## V2SSe3 (Pmn2_1, no. 31)
r2SCAN+rVV10 results
volume: 20.1 Å³ per atom

## red lead (Pb3O4) (Pbam, no. 55), biaxially strained by +0.5% in the (001) plane
DFT-PBEsol results
volume: 16.7 Å³ per atom
experiment: unstrained Pb3O4 (P42/mbc): volume 18.20 Å³/atom (293 K, diffraction)

## GeSc2Te4 (I-4m2, no. 119)
r2SCAN+rVV10 results
formation energy: -0.94 eV per atom

## InPbSb (P6_3mc, no. 186), biaxially strained by +1.5% in the (0001) plane
TM results
volume: 30.5 Å³ per atom

## LiNi5 (P-62m, no. 189)
DFT-r2SCAN results
volume: 10.6 Å³ per atom

## rock salt mercury telluride (Fm-3m, no. 225)
DFT-r2SCAN results
volume: 28.3 Å³ per atom
experiment: HgTe (F-43m): volume 33.50 Å³/atom (diffraction)

## Sc6InGaN8 (C2, no. 5)
DFT-HSE06 results
theoretical band gap: 1.95 eV

## PtAsS (P2_13, no. 198)
WC results
density of states within about 0.4 eV of the Fermi level: 0.471 states/eV per atom